First-principles data

PBEsol run on ZrHfC2 (R-3m, rhombohedral), -3.6% biaxial strain in the (0001) plane finished: density of states within about 0.2 eV of the Fermi level = 0.145 states/eV per atom, energy relative to the unstrained cell = 56.61 meV/atom, mean in-plane stress, positive in tension = -21.20 GPa
r2SCAN run on Cu3Au-type ZnPt3 finished: density of states within about 0.2 eV of the Fermi level = 0.816 states/eV per atom, mean Fermi velocity = 4.708 10⁵ m/s
WC run on PdBeF6 (R-3, rhombohedral), -3.6% biaxial strain in the (0001) plane finished: hole mass (harmonic mean over directions) = 3.317 m_e
PBE run on germanium(IV) selenide (GeSe2) (I-42d, tetragonal), +1.5% uniaxial strain along [001] finished: lowest optical phonon at the zone centre (negative if imaginary) = 46.77 cm⁻¹
GFN1-xTB (tight binding) run on fcc iridium finished: volume = 15.2 Å³/atom; vs lab value: volume 14.15 Å³/atom (diffraction)
PET-OMAD-S (machine-learned potential) run on zinc-blende gallium(III) antimonide, -3% uniaxial strain along [111] finished: lowest optical phonon at the zone centre (negative if imaginary) = 217.4 cm⁻¹
EAM (force field) run on TiCu (P-6m2), at 3 GPa (remark: doubtful: it relaxed to a cell whose proportions differ from the given one's by over 8%) finished: volume = 14.6 Å³/atom; vs lab value: TiCu (P4/mmm) at ambient pressure: volume 14.08 Å³/atom (diffraction)
PBEsol run on NiTa2 (I4/mcm, tetragonal), on the lattice of Zr2Ni finished: mean distance to the nearest neighbour = 2.682 Å, mean distance from the Ta site to its 15 nearest neighbours = 3.118 Å
PBEsol run on GaAgPtSc (F-43m, cubic) finished: volume = 16.2 Å³/atom
PBE run on In2GaAlO6 (R3) finished: lowest optical phonon at the zone centre (negative if imaginary) = 132.3 cm⁻¹
PBEsol run on RhBaSrO4 (I4mm, tetragonal), +2.4% biaxial strain in the (001) plane finished: lattice constant a = 4.023 Å, lattice constant c = 12.73 Å, density = 6.314 g/cm³, mean distance to the nearest neighbour = 2.159 Å, shortest distance from Sr to its first shell of neighbours = 2.527 Å, longest distance from Sr to its first shell of neighbours = 2.852 Å
revPBE run on AlTi3B (Pm-3m, cubic), -3.6% uniaxial strain along [110], other dimensions held finished: computed band gap = 0.00 eV
GFN1-xTB (tight binding) run on Ge5C3 (Amm2, orthorhombic), at 5 GPa finished: volume = 15.2 Å³/atom
RPBE run on SnSiC2 (P3m1, trigonal), -1% uniaxial strain along [0001] finished: computed smallest direct gap = 1.968 eV
PET-OMat-S (machine-learned potential) run on Sn3Co (P42/mnm, tetragonal) finished: formation energy = 0.12 eV/atom
PBE run on 8H-zinc(II) sulfide, -3% biaxial strain in the (0001) plane finished: computed band gap = 2.05 eV; vs lab value: unstrained ZnS (8H, P63mc): band gap 3.83 eV
AM05+U run on Al2MnTe4 (Fmm2, orthorhombic) finished: largest spin moment on one atom = 4.497 μB
PBEsol run on Ni2Fe3Cr3C2 (P-4m2, tetragonal), +0.8% uniaxial strain along [110] (remark: doubtful) finished: net magnetic moment = 0.57 μB/atom
PW91 run on Nb2ZrHf2N5 (R-3m, rhombohedral), +2% biaxial strain in the (0001) plane finished: density of states within about 0.2 eV of the Fermi level = 0.426 states/eV per atom
PBEsol run on NiAs-type NiBi (P63/mmc), -0.8% biaxial strain in the (11-20) plane finished: strain normal to the (11-20) plane = 0.879 %
PET-OMat-S (machine-learned potential) run on PtPd5Si3 (Amm2) finished: shear modulus (Hill average) = 53.53 GPa, Young's modulus (Hill average) = 145.9 GPa, Poisson's ratio (Hill average) = 0.363, longitudinal speed of sound in a polycrystal = 4.916 km/s, transverse speed of sound in a polycrystal = 2.279 km/s, elastic Debye temperature = 313.2 K
PBEsol run on Ca4HfN4 (P-1) finished: mean electron effective mass = 0.39 m_e
PBEsol run on Au2CaBaSi2 (Pmm2, orthorhombic) finished: formation energy = -0.60 eV/atom
WC run on Ni3CoGe4 (Pm, monoclinic) finished: density of states within about 0.2 eV of the Fermi level = 0.332 states/eV per atom